Simulation summary

Formula  Symmetry  System  Functional  Remark  Result  measured
Ti5In  P-62m  (10-10) surface, 17.5 Å film  DFT-HSE06  -  density of states within about 0.2 eV of the Fermi level 0.655 states/eV per atom  -
tetragonal intermetallic Hf5PtZn4  P4/mmm  (101) slab, d_slab = 6.5 Å  DFT-HSE06  -  computed band gap 0.00 eV  -
TiTe  I41md  neutral N interstitial, 36-atom cell, Ti-rich  DFT-PBEsol  -  formation energy -0.25 eV  -
Al3PAs2  Cmc21  (100) surface, 11.9 Å film  TASK  -  ionization potential 5.95 eV  -
Ni8N  Fm-3m  (111) surface, 8.2 Å film  optPBE-vdW  -  density of states within about 0.2 eV of the Fermi level 1.566 states/eV per atom; spin polarisation near the Fermi level -40.98 %; largest spin moment on one atom 0.663 μB  -
trigonal intermetallic La2Au6Al  P-3m1  (11-20) slab, d_slab = 9.4 Å  DFT-PBEsol  -  surface energy 1.02 J/m2  -
zinc telluride  -  carbon incorporated on the zinc sublattice, sublattice concentration 1/16  DFT-HSE06  -  computed widest gap near the Fermi level 1.862 eV; computed gap between filled and empty levels 1.862 eV  undoped ZnTe (F-43m): band gap = 2.26 eV
tetragonal intermetallic Nb5In  P4/mmm  (101) slab, d_slab = 9.6 Å  DFT-r2SCAN  -  density of states within about 0.2 eV of the Fermi level 0.754 states/eV per atom  -
hexagonal Cs2Ni3S4 (cesium nickel sulfide)  P6_3/mmc  bromine incorporated on the sulfur sublattice (site 1 of 2), sublattice concentration 1/16  DFT (LDA)  doubtful: it includes the strain energy of another functional's geometry  substitution energy 0.67 eV  -
orthorhombic intermetallic Mg6Ga5Al  Immm  neutral gallium monovacancy (site 3 of 3), relative to the pure elements, supercell of 36 atoms  optB88-vdW  doubtful: it includes the strain energy of another functional's geometry  formation energy 0.97 eV  -
tetragonal Pd7CuAs2 (palladium copper arsenide)  I4/mmm  (100) slab, d_slab = 7.9 Å  DFT-HSE06  -  work function 4.63 eV  -
trigonal Ca2PbI6 (calcium lead iodide)  P-31m  neutral calcium monovacancy, cell size N_atoms = 27  mBEEF  -  largest spin moment on one atom 0.119 μB  -
rhombohedral intermetallic TiTa3RuCo7  R3m  copper incorporated on the ruthenium sublattice, sublattice concentration 1/4  DFT-r2SCAN  doubtful  substitution energy 0.88 eV  -
tetragonal intermetallic Nb2MoZn  P4/mmm  hafnium incorporated on the niobium sublattice, sublattice concentration 1/16  DFT-r2SCAN  -  lattice constant a 3.285 Å; lattice constant c 6.110 Å; mean distance from the doped site to its 14 nearest neighbours 2.982 Å; change in volume per atom 0.536 %  -
orthorhombic TiBr2I  Cmcm  -  DFT-HSE06  -  largest spin moment on one atom 0.219 μB  -
monoclinic intermetallic SrCaPd6Ga  Cm  -  DFT-PBEsol  -  longitudinal speed of sound in a polycrystal 4.316 km/s; transverse speed of sound in a polycrystal 2.081 km/s; elastic Debye temperature 265.2 K  -